DFT results

Task: estimate the r2SCAN result for rhombohedral double perovskite BiBa2SbO6 (remark: doubtful: the cell and its end members may not have kept one structure).
Answer: BaBiO3–BaSbO3 mixing energy (R-3 endmembers as reference) -139.8 meV atom⁻¹

Task: estimate the TASK result for SrV2PdO8 in P-3.
Answer: theoretical smallest valence-to-conduction band gap at the same k-point 2.325 eV

Q: What does PBEsol give for monoclinic Ga2O3 ((010) in-plane biaxial strain of -1.5%)?
A: The energy relative to the unstrained structure is 5.527 meV atom⁻¹ and the average of the two in-plane principal stresses (tension taken as positive) is -5.321 GPa.

Task: estimate the PBEsol result for Ba2Mg in I4/mmm.
Answer: in-plane ρ_0 × λ (⊥ c) 16.79 10⁻¹⁶ Ω m², c-axis resistivity–mean free path product 28.72 10⁻¹⁶ Ω m², ν (Hill average) 0.218, isotropic aggregate V_P 2.595 km/s, polycrystalline transverse sound velocity 1.558 km/s and Debye temperature from elastic constants 142.8 K

Task: estimate the r2SCAN+rVV10 result for rhombohedral Ni2PdGe4 in R-3m, #166.
Answer: E_form -0.24 eV per atom

Task: estimate the r2SCAN result for tetragonal SnGe4C in I-4m2, #119 (pressure: 3 GPa).
Answer: unit-cell parameter a 3.799 Å, c 16.55 Å, mass density 5.858 g/cm3 and mean nearest-neighbour distance 2.296 Å

Q: What does optB86b-vdW give for hexagonal ZnTa5 in P-62m, #189?
A: The theoretical E_g is 0.00 eV.

Task: estimate the PBEsol+D3(BJ) result for Cd8S6TeSe in Pm.
Answer: theoretical smallest valence-to-conduction band gap at the same k-point 0.779 eV

Q: What does Stillinger-Weber (force field) give for Cd2Hg3Te5 in I-4m2 (remark: without LO-TO splitting)?
A: The maximum zone-center phonon frequency (no LO-TO splitting) is 193 1/cm.

Task: estimate the optB86b-vdW result for monoclinic Re3S5Te in Cm, #8.
Answer: theoretical E_g 0.00 eV

Task: estimate the PET-MAD-S 1.6 (machine-learned potential) result for Hf2WN3 in Immm.
Answer: lowest zone-center optical phonon frequency (negative if imaginary) -202.5 1/cm

Measurements on CoC2N2S2 (C2/m) at ambient pressure find an ordered moment of 3.02 μB (for Co, 1.5 K, neutron powder diffraction).
Q: What does PBE0 give for monoclinic CoC2N2S2 in C2/m, #12 (pressure: 1.5 GPa) (remark: doubtful: the run may have ended in a false, metastable or unconverged electronic or spin state)?
A: The highest spin moment of any atom is 0.909 μ_B.

Task: estimate the HSE06+D3 result for monoclinic TaOI2 in C2/m, #12.
Answer: average distance from Ta to its 2 nearest neighbors 1.932 Å

Q: What does r2SCAN give for monoclinic SnPbSSe in Cm, #8?
A: The polycrystalline transverse sound velocity is 1.474 km/s and the Debye temperature from elastic constants is 161.0 K.

Q: What does SevenNet-0 (machine-learned potential) give for trigonal CdAl2Pd9 in P-3m1, #164?
A: The elastic stiffness c44 is 29.76 GPa, the ν (Hill average) is 0.396, the isotropic aggregate V_P is 4.500 km/s, the polycrystalline transverse sound velocity is 1.871 km/s and the Debye temperature from elastic constants is 252.5 K.

Task: estimate the PET-OMat-S (machine-learned potential) result for tetragonal CuTiZr2 in P4/mmm, #123.
Answer: average volume per atom 18.8 Å³/atom